{"compound": "monoclinic RuPtGeSi", "space_group": "Pm, No. 6", "method": "DFT-PBE", "ΔEf [eV/atom]": -0.47}
{"compound": "monoclinic Ni3Pt2Fe5", "space_group": "P2/m, No. 10", "method": "PET-OMat-S (machine-learned potential)", "ΔEf [eV/atom]": -0.11}
{"compound": "luzonite-type In0.75Ga0.25As", "space_group": "P-43m, No. 215", "method": "WC", "ΔEf [eV/atom]": -0.23}
{"compound": "cubic BiAlSr2O6", "space_group": "Fm-3m, No. 225", "method": "DFT-r2SCAN", "remark": "doubtful: it includes the strain energy of another functional's geometry", "ΔEf [eV/atom]": -2.51}
{"compound": "hexagonal ordered YIn0.5Ga0.5O3", "space_group": "P-6m2, No. 187", "method": "MACE-MPA-0 (machine-learned potential)", "ΔEf [eV/atom]": -2.79}
{"compound": "RuCu3", "space_group": "Cmmm", "method": "PET-OMat-S (machine-learned potential)", "ΔEf [eV/atom]": 0.17}
{"compound": "hexagonal WZrGe2", "space_group": "P-6m2, No. 187", "method": "DFT-PBE", "ΔEf [eV/atom]": 0.04}
{"compound": "trigonal Al3N2P", "space_group": "P3m1, No. 156", "method": "MACE-MPA-0 (machine-learned potential)", "ΔEf [eV/atom]": -0.95}
{"compound": "tetragonal AlCo2Ti", "space_group": "P4/mmm, No. 123", "method": "SevenNet-l3i5 (machine-learned potential)", "ΔEf [eV/atom]": -0.58, "measured": "AlCo2Ti (Fm-3m): formation enthalpy -220 kJ/mol (powder, 298 K, high-temperature direct synthesis calorimetry)"}
{"compound": "trigonal HfSiC2", "space_group": "P3m1, No. 156", "system": "P3m1 ordered phase, 12% dissimilar pairs", "method": "DFT (LDA)", "remark": "doubtful: it includes the strain energy of another functional's geometry", "ΔEf [eV/atom]": -0.09}
{"compound": "orthorhombic Ni2CaNaF7", "space_group": "Imma, No. 74", "method": "PBE+U", "ΔEf [eV/atom]": -2.99}
{"compound": "NbMo2WS8", "space_group": "P-6m2", "method": "rVV10", "remark": "doubtful: it includes the strain energy of another functional's geometry", "ΔEf [eV/atom]": -0.96}